Calculated properties

At the SevenNet-0 (machine-learned potential) level, the (110) face of CrB-type ZrNi (9.3 Å thick film) shows an E_surf of 1.99 J/m2.

At the PBE+D3(BJ) level, a 2D slab of orthorhombic WCTe (No. 36) (3-layer stack) shows a vacuum work function of 4.30 eV.

At the PBEsol level, rhombohedral K4ZnAs2 (No. 166) shows an average volume per atom of 35.2 Å^3/atom. Measurements on K4ZnAs2 (R-3m) find a volume of 36.67 Å³/atom (293 K, diffraction).

At the LDA level, a 2D slab of 2H-molybdenum ditelluride (No. 194) (2-layer stack) shows a cleaving energy of 0.24 J/m2.

According to r2SCAN, trigonal In2GaTe3 (No. 164) has a lattice parameter a of 4.326 Å and a lattice parameter c of 10.61 Å.

According to PET-OMat-S (machine-learned potential), B32 LiZn has an average volume per atom of 14.6 Å^3/atom. In experiments on LiZn (Fd-3m), the volume is 15.14 Å³/atom (diffraction).

According to PET-OMAD-S+D3(BJ) (machine-learned potential), monoclinic Bi3SbSe3Te3 (No. 6) has an average volume per atom of 28.7 Å^3/atom.

At the r2SCAN level, In5GaAl3Sb3As6 (P31m) (remark: doubtful: it includes the strain energy of another functional's geometry) shows a mixing energy relative to Ga2AlSbAs2 and In2AlSbAs2 in the P3m1 structure of -5.064 meV atom⁻¹.

According to HSE06@PBE, the (11-20) surface of w-BN (P63mc) (11.5 Å film) has an electron affinity (EA) of 2.13 eV. Measurements on BN (cubic, F-43m) find an electron affinity of -0.3 eV.

According to r2SCAN+D3(BJ), monoclinic InGaAlAs3 (No. 6) has a hole eff. mass (directional harmonic avg.) of 0.149 m_e.

According to PBEsol+D3, a neutral S vacancy in Al4TeSe2S (P3m1) (32-atom cell, from the pure elements) (remark: doubtful: it includes the strain energy of another functional's geometry) has a ΔE_f of 4.05 eV.

At the optB88-vdW level, rhombohedral ordered Ba0.5Ca0.5F2 (No. 166) shows a calculated band gap of 6.44 eV.